compound  space group  system  method  remark  computed lowest direct bandgap [eV]  experiment
Li2TaAsO6  No. 146  same cell size and shape as Li2TaNbO6  RPBE  -  2.707  -
lithium tantalum niobium oxide Li2TaNbO6  No. 12  -  HSE06@PBE  -  5.803  -
barium silver antimonide Ba2AgSb  No. 225  +2.25% [110]/[001] shear strain  revPBE+D3(BJ)  doubtful: the k-points may have missed a band edge, or a crossing of bands  0.645  -
Na2FBr  No. 59  ε_biax = -2.4% in the (100) plane  PBEsol  -  3.392  -
C  Fd-3m  at 2 GPa  SCC-DFTB (tight binding)  -  6.962  C (diamond, Fd-3m) at ambient pressure: smallest direct gap 7.12 eV (onset of direct absorption, natural diamond, optical absorption)
Mg5S3SeTe  No. 44  -  HSE03  -  2.727  -
W2Mo2SSe7  No. 156  (0001)-plane biaxial strain: -1.5%, cell clamped out of plane  PBE+D3(BJ)  -  1.420  -
PbZn3Se2Te2  No. 8  -  PBE+D3  -  1.363  -
2H-WSe2  -  -  GW (G₀W₀@PBE)  doubtful  1.628  smallest direct gap 1.78 eV (2H, single crystal, 117 K, A exciton series limit, n = 2 to 5, thickness above 200 nm, exciton absorption series)
tetragonal K2SnBr6  P4/mnc  -  PW91  -  1.563  -
BiSbSeTe2  P21/m  +0.8% biaxial strain in the (010) plane  HSE06+D3(BJ)  -  0.620  -
ZnSc2O4 spinel  -  -  HSE06  -  4.876  -
Ga5P3As2  No. 160  -  r2SCAN  -  1.483  GaP0.6As0.4 (alloy, F-43m): smallest direct gap 2.16 eV (polycrystal, 1e+17 carriers per cm³, 300 K, electroreflectance)
WS2  -  sheet  HSE03  -  2.289  -
WMo3S3Se5  No. 156  -  HSE06@PBE  -  1.746  -
lead zirconium titanium oxide Pb2ZrTiO6  No. 99  -  HSE06  -  3.828  -
α-CuAlCl4  -  -  HSE06  -  4.647  optical gap 4.39 eV (powder, diffuse reflectance)
rhombohedral Al4C3  No. 166  ε_biax = +1.5% in the (0001) plane  HSE06  -  2.890  -
calcium cadmium iodide CaCdI4  No. 10  -  r2SCAN+D4  -  2.867  -
rutile GeO2  P42/mnm  -  PBE  -  1.579  band gap 4.68 eV (rutile, 10 K, optical absorption)
Pb4GeSeTe4  R3m  -0.8% biaxial strain in the (0001) plane  PBEsol  -  0.478  -
bismuthinite (Bi2S3)  No. 62  ε_biax = +1.2% in the (001) plane  HSE06  -  2.027  Bi2S3 (Pnma): smallest direct gap 1.7 eV (electrodeposited film)
indium gallium aluminum arsenide In3Ga2AlAs6  No. 5  -  HSEsol  -  0.873  -
zinc-blende SiGe  F-43m  -  PBE0@PBE  -  3.175  -
zirconium tungsten oxide ZrWO5  No. 6  ε_biax = -4.5% in the (100) plane  HSE06@PBE  -  4.583  -
barium strontium hafnium oxide BaSrHf2O6  No. 225  ε_biax = -1.5% in the (001) plane  PBE  -  3.674  -
YLuTa2O8  P2  +1.2% biaxial strain in the (010) plane  HSE06@PBE  -  6.345  -
HfGe2SiO8  No. 35  -  HSE06  -  4.161  -
tungsten molybdenum oxide WMoO6  No. 85  uniaxial strain ε = +2% along [100]  PBEsol  -  0.546  -
barium calcium hafnium oxide BaCaHf2O6  No. 123  same cell size and shape as BaSrHf2O6  PBEsol  -  3.843  -
ZrSi5N8  No. 82  -  WC  -  3.214  -
Ca2MgH4P2O10  No. 2  ε_biax = -2% in the (001) plane  PBEsol  -  5.778  -